Computed values

Sr2CaWO6 (space group P21/c) by B3LYP => volume 14.2 Å³/atom; vs experimental value: volume 13.84 Å³/atom (293 K, diffraction)
magnesium plumbide (space group Fm-3m) by PBEsol, Reuss's bound at 300 K, on the crystal relaxed again in that => bulk modulus B 35 GPa; vs experimental value: bulk modulus 38.6 GPa (Voigt average from measured stiffnesses)
orthorhombic palladium disulfide (space group Pbca) by OFR2 => a-axis length 5.457 angstrom, unit-cell parameter b 5.547 angstrom, c lattice constant 7.696 angstrom; vs experimental value: a = 5.46, b = 5.541, c = 7.531 Å (powder, on the paper's own axes)
linnaeite (tricobalt tetrasulfide) by r2SCAN+rVV10 => a-axis length 9.407 angstrom; vs experimental value: a = 9.404 Å (linnaeite)
zinc tin antimonide (space group I-42d) by PBE => a-axis length 6.385 angstrom, c lattice constant 12.830 angstrom; vs experimental value: a = 6.28, c = 12.56 Å (chalcopyrite)
tetragonal YLF by PBE+D3 => volume 12.1 Å³/atom; vs experimental value: volume 11.93 Å³/atom (diffraction)
URu2Si2 (space group I4/mmm) by HSE06+D3 => formation enthalpy -1.03 eV per atom
LiSrAl3N4 (space group P-1) by r2SCAN+rVV10 => computed minimum direct energy gap 3.63 eV
Ag2Nb(S2)(P2S6) (space group Pnma) by revTPSS (remark: it relaxed far from the starting structure) => a-axis length 12.448 angstrom, unit-cell parameter b 26.505 angstrom, c lattice constant 6.767 angstrom; vs experimental value: a = 12.219, b = 26.372, c = 6.752 Å (diffraction, on the paper's own axes)
NaCl-type barium sulfide, geometry: r2SCAN-rVV10 by HSE06 with spin-orbit coupling => computed VBM–CBM gap 3.07 eV; vs experimental value: band gap 3.78 eV (rock salt, indirect)
chalcopyrite cadmium tin phosphide by HSE06+D3 => θ_Debye 294 K; vs experimental value: Debye temperature 264 K (chalcopyrite)
hexagonal close-packed yttrium by vdW-DF2 => bulk modulus B 42 GPa; vs experimental value: bulk modulus 41 GPa (293 K, adiabatic)
russellite bismuth tungstate by PBEsol => volume 13.7 Å³/atom; vs experimental value: volume 13.53 Å³/atom (296 K, diffraction)
Na3Li(SO4)2·6H2O (space group R3c) by PBE+D3 => bulk modulus B 34 GPa
lithium nitride (space group P6/mmm) by rVV10 => formation enthalpy -0.49 eV per atom; vs experimental value: formation enthalpy -164.56 kJ/mol (298 K)
sanbornite (barium disilicate) by HSE06 => formation enthalpy -3.05 eV per atom; vs experimental value: formation enthalpy -609 kcal/mol (298 K)
B2 ScIr (space group Pm-3m) by HSE06 => volume 16.5 Å³/atom; vs experimental value: volume 16.48 Å³/atom (diffraction)
ScPd (space group Pm-3m) by B3LYP => volume 18.5 Å³/atom; vs experimental value: volume 17.69 Å³/atom (diffraction)
cubic SrTiO3 (space group Pm-3m) by PET-MAD (a learned potential that was trained on r2SCAN), at its own relaxed structure and not DFT's => volume 11.9 Å³/atom; vs experimental value: volume 11.85 Å³/atom (diffraction)
CaCu5-type LaNi5 (space group P6/mmm) by r2SCAN => volume 14.0 Å³/atom; vs experimental value: volume 14.42 Å³/atom (diffraction)
lithium azide (space group C2/m) by rev-vdW-DF2, Reuss's bound, as under hydrostatic pressure => bulk modulus B 33 GPa; vs experimental value: bulk modulus 19.1 GPa (equation of state)
α-beryllium oxide by r2SCAN => E_coh 6.30 eV per atom; vs experimental value: cohesive energy 6.07 eV per atom (atomization enthalpy at 298 K, from measured heats, thermochemical cycle)
trigonal tellurium by optB86b-vdW => a-axis length 4.384 angstrom, c lattice constant 6.001 angstrom; vs experimental value: a = 4.45, c = 5.93 Å (298 K)
cubic Y2O3 (space group Ia-3) by r2SCAN+D4 => volume 14.8 Å³/atom; vs experimental value: volume 14.90 Å³/atom (295 K, diffraction)
Tl3TaS4 (space group I-43m) by optB88-vdW => a-axis length 7.734 angstrom; vs experimental value: a = 7.67 Å (diffraction)
rock-salt silver fluoride by optB86b-vdW (remark: the same as without the splitting, since it is a metal in optB86b-vdW) => highest vibrational frequency at Γ including longitudinal-transverse optical splitting 186 cm^-1; vs experimental value: zone-centre LO phonon 9.6 THz (NaCl structure)
alpha-dysprosium(III) sulfide by vdW-DF-cx => volume 20.8 Å³/atom; vs experimental value: volume 21.38 Å³/atom (diffraction)
cubic silicon diarsenide by r2SCANh => volume 18.3 Å³/atom; vs experimental value: volume 18.21 Å³/atom (diffraction)
Pb4(BO3)2(SO4) (space group P21/c) by B3LYP => volume 15.8 Å³/atom; vs experimental value: volume 14.55 Å³/atom (294 K, diffraction)
pyrite-type nickel diselenide (space group Pa-3) by optB86b-vdW => a-axis length 5.904 angstrom; vs experimental value: a = 5.96 Å (pyrite)
tetragonal TlInSe2 (space group I4/mcm) by PBEsol => formation enthalpy -0.49 eV per atom
Ca2AlNbO6 (space group P21/c) by r2SCANh => volume 11.0 Å³/atom